First-principles data

Within HSE06, Pb5CdS5Se (P3m1) (uniaxial ε_[0001] = +2%, ε⊥ = 0) is found to have a calculated band gap Eg of 1.07 eV.

Within LDA, Li2Al2Se3Te (C2) is found to have an E_f of -0.97 eV/atom.

Within PBEsol, scheelite-type barium tungsten oxide (I4_1/a) (+3% equibiaxial strain in (001)) is found to have a total energy per atom referenced to zero strain of 9.180 meV atom⁻¹ and a half-trace of the in-plane stress tensor (compression negative) of 2.817 GPa.

Y6Ge3Se2S (C2/m) was studied in r²SCAN, where its E_f equals -1.67 eV/atom.

Within vdW-DF2, SrO2 (Immm) is found to have a V/N of 16.3 Å^3/atom. In experiments on SrO2 (I4/mmm), the volume is 13.76 Å³/atom (diffraction).

KCaCoH6 (F-43m) was studied in LDA, where its G_Hill equals 23.31 GPa, its VRH Young's modulus equals 59.76 GPa, its elastic modulus C11 equals 82.67 GPa, its elastic modulus C12 equals 27.15 GPa and its elastic modulus C44 equals 20.74 GPa.

Within PBEsol, VFeCoGa (F-43m) is found to have a calculated band gap Eg of 0.00 eV.

Within HSE06, Al3As2Sb (P3m1) (-1% equibiaxial strain in (0001)) is found to have a calculated Eg (direct) of 1.473 eV.